Simulation summary

PET-OMat-S (machine-learned potential) run on K₂NiH₄ [I4/mmm, #139] finished: average volume per atom = 17.5 A^3/atom
PET-OMat-S (machine-learned potential) run on FeRh₂In₃ [P4/mmm, #123] (remark: not the ground state) finished: average volume per atom = 16.7 A^3/atom
MACE-MPA-0 (machine-learned potential) run on Cu₂HfSSe₂ [C2/m, #12] finished: average volume per atom = 20.8 A^3/atom
DFT-r2SCAN run on sudburyite (PdSb) [P63/mmc] finished: average volume per atom = 20.6 A^3/atom; vs measured: volume = 20.10 Å³/atom (diffraction)